Calculated properties

AuHg2AlSe4 (space group I-42m, #121) / r2SCAN meta-GGA / volume per atom 26.8 Å³/atom
CoPdNi2Si4 (space group Pm, #6), -3% biaxial strain in the (001) plane / GFN1-xTB (tight binding) (remark: doubtful: it relaxed to a cell whose proportions differ from the given one's by over 8%) / volume per atom 13.5 Å³/atom
L12 PtCu3, +1.5% uniaxial strain along [110] / MACE-MPA-0 (machine-learned potential) / volume per atom 13.0 Å³/atom
AgAlTe2 (space group Pna21, #33) / MACE-MPA-0 (machine-learned potential) / volume per atom 31.7 Å³/atom [expt.: AgAlTe2 (I-42d): volume 29.31 Å³/atom (diffraction)]